Simulation summary

| Formula | Symmetry | Case | measured | Method | Computed max. energy gap near EF [eV] | Computed gap between the highest occupied and lowest unoccupied levels [eV] |
|---|---|---|---|---|---|---|
| hexagonal AlCsF4 | - | substitutional Sn on the Al site, 1 out of 6 | - | rMS-RPBEl | 3.619 | 0.887 |
| rhombohedral perovskite AlLaO3 | - | substitutional Pd on the Al site, 1 out of 8 | undoped AlLaO3 (R-3c): band gap = 5.6 eV (single crystal, optical measurement) | r2SCAN | 1.778 | 0.000 |
| chalcopyrite CdSiAs2 | I-42d | Sr substituting for Cd, 1 in 8 | undoped CdSiAs2 (chalcopyrite, I-42d): band gap = 1.55 eV | r2SCAN | 0.991 | 0.991 |
| trigonal GeSi5C5Sn | P3 | substitutional N on the C site (site 2 of 3), 1 out of 30 | - | PBEsol | 1.586 | 0.000 |